{"formula": "InGaAlN₃", "sg": "Cm", "xc": "HSE", "theoretical smallest direct gap [eV]": 2.433}
{"formula": "In₃GaS₄", "sg": "Cmcm", "xc": "HISS", "theoretical smallest direct gap [eV]": 1.755, "hole mass (harmonic mean over directions) [m_e]": 0.367}
{"formula": "Sr₃SnO₄", "sg": "Amm2", "xc": "HSE", "theoretical smallest direct gap [eV]": 2.966}
{"formula": "B₄N₃P", "sg": "Cm", "case": "-1.5% biaxial strain in (001), no Poisson relaxation", "xc": "GFN1-xTB (tight binding)", "theoretical smallest direct gap [eV]": 3.656}
{"formula": "RbLi₂BiBr₃Cl₃", "sg": "P1", "case": "(100)-plane biaxial strain: -1%", "xc": "GW (G₀W₀@r²SCAN)", "theoretical smallest direct gap [eV]": 5.775}
{"formula": "Pb₄SeTe₃", "sg": "P4/mmm", "case": "(110)-plane biaxial strain: +1.5%", "xc": "LC-ωPBE", "theoretical smallest direct gap [eV]": 4.734}
{"formula": "tetragonal tungstic oxide", "sg": "P4/nmm", "case": "strained +1.5% in shear between [001] and [110]", "xc": "r²SCAN0", "theoretical smallest direct gap [eV]": 2.792, "energy relative to the unstrained cell [meV/atom]": 0.623, "shear stress [GPa]": 0.965, "observed": "unstrained WO3 (P21/c): smallest direct gap 3.5 eV (direct optical gap, photoelectrochemical)"}
{"formula": "SrTiO₃ (strontium titanium oxide)", "sg": "R3̄", "xc": "HISS", "theoretical smallest direct gap [eV]": 6.201, "observed": "SrTiO3 (cubic perovskite, Pm-3m): smallest direct gap 3.77 eV (single crystal, 300 K, spectroscopic ellipsometry)"}
{"formula": "BeZnSeTe", "sg": "Pmm2", "case": "under uniaxial strain of +1.2% in the [001] direction", "xc": "GGA-PBEsol", "theoretical smallest direct gap [eV]": 1.384}
{"formula": "MgZnS₂", "sg": "P3m1", "case": "under uniaxial strain of +3% in the [11̄00] direction", "xc": "GGA-PBEsol", "theoretical smallest direct gap [eV]": 2.244}
{"formula": "GaB2P3", "sg": "Imm2", "xc": "HSE", "theoretical smallest direct gap [eV]": 1.482}
{"formula": "Sn₄GeTe₅", "sg": "I4", "case": "strained +1.12% in shear between [100] and [001]", "xc": "HISS", "theoretical smallest direct gap [eV]": 0.528, "energy relative to the unstrained cell [meV/atom]": -3.545, "shear stress [GPa]": -0.425}
{"formula": "Sn₃Ge₃Se₂Te₄", "sg": "Cm", "case": "pressure: 3 GPa", "xc": "mBJ", "theoretical smallest direct gap [eV]": 0.363}
{"formula": "palmierite-type Ba₃Nb₂O₈", "case": "(0001)-plane biaxial strain: -1.6%", "xc": "r²SCAN", "theoretical smallest direct gap [eV]": 5.469}
{"formula": "ZrSnO₄", "sg": "Cmmm", "xc": "optB86b-vdW+U", "theoretical smallest direct gap [eV]": 2.220}
{"formula": "SnGe2Si5", "sg": "R3m", "xc": "r²SCAN", "theoretical smallest direct gap [eV]": 0.587}
{"formula": "MgAuGaSe₃", "sg": "Cm", "xc": "HISS", "theoretical smallest direct gap [eV]": 1.105}
{"formula": "TaNO", "sg": "C2/m", "case": "(001)-plane biaxial strain: -0.8%", "xc": "DD-r²SCANH", "theoretical smallest direct gap [eV]": 3.913, "observed": "unstrained TaNO (C2/m): smallest direct gap 2.59 eV (powder, optical)"}
{"formula": "CdZnTe₂", "sg": "R3m", "case": "strained +6.75% in shear between [11̄00] and [0001]", "xc": "HSE", "theoretical smallest direct gap [eV]": 1.560}
{"formula": "AgCu2AsS4", "sg": "I-42m", "xc": "HISS+SOC", "theoretical smallest direct gap [eV]": 1.714}
{"formula": "KCsLiVTe₄", "sg": "I4̄", "xc": "HSE", "theoretical smallest direct gap [eV]": 1.574}
{"formula": "Sr₄SnTe₅", "sg": "I4/mmm", "case": "under uniaxial strain of +0.75% in the [001] direction", "xc": "r²SCAN+SOC", "theoretical smallest direct gap [eV]": 0.911}
{"formula": "BaCN₂ (barium carbodiimide)", "sg": "R3̄m", "case": "(0001)-plane biaxial strain: -1%", "xc": "LC-ωPBE", "theoretical smallest direct gap [eV]": 10.29}
{"formula": "BaCaAg₂P₂", "sg": "P3̄m1", "xc": "HSE", "theoretical smallest direct gap [eV]": 1.065}